Formula  Symmetry  Case  Functional  Result  experimental value
IrAgCu3  Cm  -  DFT-r2SCAN  lattice parameter along the a axis 4.644 Å; b 2.682 Å; lattice parameter c 10.81 Å; crystallographic density D$_{x}$ 12.22 g/cm³; average nearest-neighbor distance 2.583 Å; average distance from Ir to its 12 nearest neighbors 2.653 Å  -
Ag2VPO6  C2/m  +2% biaxial strain in the (010) plane  DFT-r2SCAN  lattice parameter along the a axis 12.58 Å; b 6.190 Å; lattice parameter c 6.459 Å; crystallographic density D$_{x}$ 5.198 g/cm³; average nearest-neighbor distance 1.716 Å; shortest bond length from V to its first coordination sphere 1.625 Å  Ag2VPO6 (C2/m): a = 12.431, b = 6.298, c = 6.3 Å (single crystal, single-crystal X-ray diffraction, on the paper's own axes)
ordered Sn$_{0.5}$Ge$_{0.5}$  #12  at 2 GPa  DFT-r2SCAN  lattice parameter along the a axis 14.14 Å; b 4.286 Å; lattice parameter c 7.435 Å; crystallographic density D$_{x}$ 5.722 g/cm³; average nearest-neighbor distance 2.534 Å; shortest bond length from Ge to its first coordination sphere 2.443 Å  -
CuPdSc$_{2}$  #123  -  DFT-r2SCAN  lattice parameter along the a axis 3.264 Å; lattice parameter c 6.542 Å; crystallographic density D$_{x}$ 6.191 g/cm³; average nearest-neighbor distance 2.823 Å  -
ZrO$_{2}$  #137  -  DFT-r2SCAN  lattice parameter along the a axis 3.603 Å; lattice parameter c 5.225 Å; crystallographic density D$_{x}$ 6.032 g/cm³; average nearest-neighbor distance 2.077 Å; shortest bond length from Zr to its first coordination sphere 2.077 Å; d$_{max}$ from Zr to its first coordination shell 2.077 Å  a = 3.599, c = 5.159 Å (powder X-ray diffraction), density 6.1 g/cm³ (tetragonal, high-temperature form)
AgAuMg$_{2}$  #225  started as Fm-3m  DFT-r2SCAN  lattice parameter along the a axis 6.560 Å; crystallographic density D$_{x}$ 8.316 g/cm³; average nearest-neighbor distance 2.841 Å; shortest interatomic distance involving Au 2.841 Å  -
CaCN$_{2}$  #166  -  DFT-r2SCAN  lattice parameter along the a axis 3.689 Å; lattice parameter c 14.83 Å; crystallographic density D$_{x}$ 2.284 g/cm³; average nearest-neighbor distance 1.539 Å; average distance from Ca to its 6 nearest neighbors 2.465 Å  a = 3.701, c = 14.714 Å (diffraction), density 2.29 g/cm³ (hexagonal, 298 K)
YAsSe$_{4}$  #2  at 0.5 GPa  r2SCAN+D3(BJ)  lattice parameter along the a axis 6.816 Å; b 6.946 Å; lattice parameter c 6.953 Å; crystallographic density D$_{x}$ 4.943 g/cm³; average nearest-neighbor distance 2.408 Å; ⟨d⟩ from the As site to its 4 NNs 2.329 Å  -